tetragonal Pb$_{3}$STe$_{2}$ [I4/mmm]
functional: PBEsol
Hill-averaged shear modulus G$_{H}$: 27.14 GPa
Young's modulus (Voigt–Reuss–Hill average): 68.40 GPa
C$_{11}$: 82.38 GPa
C$_{12}$: 50.24 GPa
C$_{13}$: 8.94 GPa

triclinic LiBeBO$_{3}$(010) surface [P$\bar{1}$], 4.0 Å thick film
functional: PBE
E$_{vac}$ − E$_{VBM}$: 5.44 eV

trigonal NbMo$_{3}$CN$_{3}$ [P3m1], neutral N-site vacancy (V$_\text{N}$) (site 1 of 3), 32-atom simulation cell
functional: rev-vdW-DF2
density of states N(E) averaged over approximately E$_{F}$ ± 0.4 eV: 0.435 states/eV per atom

MgSnCdZnO4 [Pmmm]
functional: PBEsol
remark: doubtful: the cell and its end members may not have kept one structure
mixing enthalpy with respect to P4/mmm Mg$_{2}$CdZnO$_{4}$ and P4/mmm Sn$_{2}$CdZnO$_{4}$: 58.03 meV atom⁻¹

SnGe2 [P3m1], Sb substituting for Sn (site 2 of 2), 1 in 8
functional: r2SCAN
remark: doubtful: it includes the strain energy of another functional's geometry
energy of substitution: 0.58 eV

monoclinic ordered In$_{0.4}$Ga$_{0.6}$N [C2]
functional: HSE06+D3(BJ)
theoretical E$_{gap}$: 1.79 eV
observed: In0.4Ga0.6N (alloy, P63mc): band gap = 2.05 eV (film, optical transmission)

trigonal ordered Sc$_{0.5}$In$_{0.5}$N [P$\bar{3}$m1]
functional: PBE
theoretical largest eigenvalue gap in the neighborhood of the Fermi level: 0.712 eV
theoretical HOMO-LUMO gap: 0.712 eV

tetragonal Ti$_{2}$Ag [I4/mmm]
functional: PBE
density of states N(E) averaged over approximately E$_{F}$ ± 0.4 eV: 0.772 states/eV per atom